DFT (PBEsol) gives the (110) surface of CsCl-type CoSi (Pm-3m) (7.8 Å film) a magnetic moment of 0.09 μB/atom.
MACE-MPA-0+D3(BJ) (machine-learned potential) predicts that a neutral S vacancy defect (next to 1 Mg and 3 Zn) in ZnCd2MgS4 (P3m1, no. 156) (32-atom supercell, elemental reference states) has a formation energy of 4.19 eV.
PBE+D3(BJ) predicts that a neutral Zn vacancy in ZnSiN2 (P3m1) (36-atom cell, from the pure elements) (remark: doubtful: it includes the strain energy of another functional's geometry) has a formation energy of 3.67 eV.
rev-vdW-DF2 gives a neutral Hf-on-Mg antisite defect (4-fold site) in ZrHfMg4O8 (C2/m, no. 12) (28-atom supercell, elemental reference states) (remark: doubtful: it includes the strain energy of another functional's geometry) a formation energy of 2.13 eV.
Stillinger-Weber (force field) predicts that Cd5SSe2Te2 (Cm, no. 8) has a shear modulus (Hill average) of 26.25 GPa, a Young's modulus (Hill average) of 66.83 GPa, a highest zone-centre vibration of the computed cell of 351.1 cm⁻¹, a Poisson's ratio (Hill average) of 0.273, a longitudinal speed of sound in a polycrystal of 3.847 km/s and a transverse speed of sound in a polycrystal of 2.149 km/s.
hybrid DFT (HSE06) gives a neutral N vacancy defect (site 2 of 8) in Al7GaN8 (Cm, no. 8) (32-atom supercell) (remark: doubtful) a net spin moment of the cell of 0.000 μB and a largest spin moment on one atom of 0.000 μB.
MACE-MPA-0 (machine-learned potential) gives Pb on the Sb site in alpha-caesium antimony chloride (P321, no. 150) (1 of 4 replaced) a substitution energy of -0.09 eV.
DFT (r2SCAN) predicts that Ga2PSb (Pm) has a mean distance from Sb to its 4 nearest neighbours of 2.614 Å.
r2SCAN+rVV10 predicts that a two-dimensional (2D) nanosheet of GeBiSbTe4 (R3m, no. 160) (1 monolayer) (remark: doubtful) has an ionization potential of 4.83 eV.
DFT-LDA predicts that Pt2SnSe6 (C2/m, no. 12) (remark: doubtful: it includes the strain energy of another functional's geometry) has a formation energy of -0.41 eV/atom.
DFT (PBE) gives Sb on the Sn site in SnSiGe2 (P3m1, no. 156) (11.1% Sb doping) a lattice constant a of 4.166 Å, a lattice constant c of 6.893 Å, a mean distance from the doped site to its 4 nearest neighbours of 2.652 Å and a change in volume per atom of 0.331 %.
PBE+D3(BJ) predicts that a two-dimensional (2D) nanosheet of niobium(IV) sulfide (P6_3/mmc, no. 194) (N = 3 layers) has a cleavage energy of 0.63 J/m2.
DFT (r2SCAN) gives the (100) surface of Ta2WMo2 (C2/m) (13.0 Å film) (remark: doubtful: it includes the strain energy of another functional's geometry) a surface energy of 3.11 J/m2.
DFT-LDA predicts that a (001) film of NiCu6 (about 8 Å thick ({311} on the underlying cubic axes)) has a work function of 4.74 eV.
DFT (PBE) predicts that BeMgO2 (P3m1, no. 156) has a calculated smallest direct gap of 4.637 eV.
RPBE predicts that Ca2PbTiO6 (I4/m) (remark: doubtful: it includes the strain energy of another functional's geometry) has a formation energy of -2.14 eV/atom.
r2SCAN+D3(BJ)-ATM predicts that a neutral O vacancy defect (next to 3 Cd and 1 Zn) in Zn2CdO3 (P6_3mc, no. 186) (48-atom supercell, elemental reference states) has a formation energy of 2.30 eV.
DFT-LDA predicts that Bi on the Te site in tetradymite-type Sb2SeTe2 (R-3m, no. 166) (1 of 14 replaced) (remark: doubtful: it includes the strain energy of another functional's geometry) has a substitution energy of 0.68 eV.
DFT (PBEsol) gives a neutral Au vacancy defect (next to 7 In and 1 Sn) in SnIn3Au2 (R3m, no. 160) (24-atom supercell, elemental reference states) a formation energy of 1.10 eV.
PET-MAD-S 1.6 (machine-learned potential) gives Ga2In2SbAs3 (Pm, no. 6) a volume of 27.2 Å³/atom.
MACE-MPA-0 (machine-learned potential) gives Ni2TiBaSb2 (R3m, no. 160) a shear modulus (Hill average) of 36.13 GPa, a Young's modulus (Hill average) of 91.69 GPa, an elastic constant C11 of 122.2 GPa, an elastic constant C12 of 46.48 GPa, an elastic constant C13 of 40.08 GPa and an elastic constant C33 of 101.2 GPa.
TPSS gives a neutral Mg vacancy defect in ZnMgF4 (Cmmm, no. 65) (-2% equibiaxial strain parallel to (001) ({001} of the underlying tetragonal lattice), 24-atom simulation cell, pure elements as reservoirs) (remark: doubtful: it includes the strain energy of another functional's geometry) a formation energy of 11.96 eV.
DFT-LDA predicts that a two-dimensional (2D) nanosheet of NbTaPdS6 (Cm, no. 8) (N = 2 layers) has a density of states within about 0.2 eV of the Fermi level of 0.154 states/eV per atom.
HSE06@PBE predicts that B20 ruthenium monosilicide (remark: doubtful: the k-points may have missed a band edge, or a crossing of bands) has a calculated widest gap near the Fermi level of 0.813 eV and a calculated gap between filled and empty levels of 0.813 eV. Experiment gives RuSi (P213) a band gap of 0.26 eV (electrical transport).